First-principles data

At the PET-OMat-S (machine-learned potential) level, FeAlGaF9 (P3m1) shows an isotropic shear modulus μ (Hill approximation) of 53.34 GPa, a Hill Young's modulus EH of 137.4 GPa and a highest phonon frequency at q = 0 for the cell used in the calculation of 683.0 cm-1. At the SevenNet-0 (machine-learned potential) level, BaPbSSe (R3m) shows an isotropic shear modulus μ (Hill approximation) of 14.50 GPa, a Hill Young's modulus EH of 38.85 GPa, a second-order elastic constant C11 of 55.48 GPa, a second-order elastic constant C12 of 34.11 GPa, a second-order elastic constant C13 of 31.63 GPa and a second-order elastic constant C33 of 57.32 GPa. At the r²SCAN level, ordered In₀.₇₅Ga₀.₂₅P₀.₅As₀.₅ (Pm) shows an isotropic shear modulus μ (Hill approximation) of 34.42 GPa, a Hill Young's modulus EH of 87.85 GPa, an In₂PAs–Ga₂PAs mixing energy (Pmn21 endmembers as reference) of 24.93 meV per atom, a Poisson's ratio (Hill) of 0.276, an estimated Vickers hardness (empirical correlation) of 5.197 GPa and a longitudinal wave velocity of the polycrystalline aggregate of 4.682 km s⁻¹. According to r²SCAN, galena (PbS) (Fm3̄m) has an isotropic shear modulus μ (Hill approximation) of 33.51 GPa, a Hill Young's modulus EH of 84.90 GPa, a second-order elastic constant C11 of 146.1 GPa, a second-order elastic constant C12 of 17.92 GPa, a second-order elastic constant C44 of 21.03 GPa and a Poisson's ratio (Hill) of 0.267. Experiment gives it a shear modulus of 31.9 GPa (295 K, Voigt-Reuss-Hill average of measured elastic constants), a Young's modulus of 84 GPa (cubic, polycrystal, 293 K, isotropic average from single-crystal data), a C11 of 127 GPa (rock salt, 300 K), a C12 of 28.9 GPa (galena, 298 K), a C44 of 24.8 GPa (cubic) and a Poisson's ratio of 0.27 (295 K, Voigt-Reuss-Hill average of measured elastic constants).